- titanium diselenide, 2D slab: r²SCAN+SOC (remark: without LO-TO splitting) maximum zone-center phonon frequency (no LO-TO splitting) 309 1/cm
- rock-salt SnTe in Fm-3m, +1.5% biaxial strain in the (0001) plane: PET-OMat-S (machine-learned potential) (remark: without LO-TO splitting) maximum zone-center phonon frequency (no LO-TO splitting) 48 1/cm [measured: unstrained SnTe (rock salt, Fm-3m): zone-centre TO phonon = 3.2 meV (4 K)]
- ordered TlCl0.5I0.5, 2D slab, both in-plane lattice constants changed by +6%: GGA-PBE (remark: without LO-TO splitting) maximum zone-center phonon frequency (no LO-TO splitting) 156 1/cm
- tetragonal La2RuInO6 in I4/m: MACE-MPA-0 (machine-learned potential) (remark: without LO-TO splitting) maximum zone-center phonon frequency (no LO-TO splitting) 630 1/cm
- anatase-type zirconia in I41/amd, under uniaxial strain of +1.5% in the [001] direction: GGA-PBEsol (remark: without LO-TO splitting) maximum zone-center phonon frequency (no LO-TO splitting) 623 1/cm [measured: unstrained ZrO2 (monoclinic, P21/c): highest zone-centre phonon = 753 cm⁻¹ (powder, Raman spectroscopy)]
- zinc-blende mercuric oxide: GGA-PBEsol (remark: without LO-TO splitting) maximum zone-center phonon frequency (no LO-TO splitting) 191 1/cm
- hexagonal cadmium selenide: SevenNet-0 (machine-learned potential) (remark: without LO-TO splitting) maximum zone-center phonon frequency (no LO-TO splitting) 167 1/cm
- LiIn3 in Pm-3m: GGA-PBEsol (remark: without LO-TO splitting) maximum zone-center phonon frequency (no LO-TO splitting) 258 1/cm